DFT results

Crystal & Space group & System & experiment & Functional & Remark & Highest optical phonon frequency at Γ [cm^-1] \\
\hline
CaMgBiCl & R-3m & - & - & r²SCAN+D3(BJ) & without LO-TO splitting & 256 \\
Al$_2$Co$_2$GeSi & Imma & - & - & MACE-MPA-0 (machine-learned potential) & without LO-TO splitting & 386 \\
zinc-blende BP & F$\bar{4}$3m & - & highest zone-centre phonon = 794 cm⁻¹ (zinc blende, 300 K, Raman scattering) & r2SCAN & without LO-TO splitting & 818 \\
AsBeCu & R$\bar{3}$m & - & - & PBEsol & without LO-TO splitting & 421 \\
K$_2$LiSb & F$\bar{4}$3m & - & - & optB88-vdW & without LO-TO splitting & 202 \\
Au3Cu5 & Cmmm & +1.2% biaxial strain in the (001) plane & - & r2SCAN & without LO-TO splitting & 201 \\
Cd$_4$SSe$_2$Te & Pmm2 & - & - & r2SCAN & without LO-TO splitting & 250 \\
NiPd$_2$Ta & P4/mmm & biaxially strained by -3.6% in the (001) plane & - & PET-OMat-S (machine-learned potential) & without LO-TO splitting & 244 \\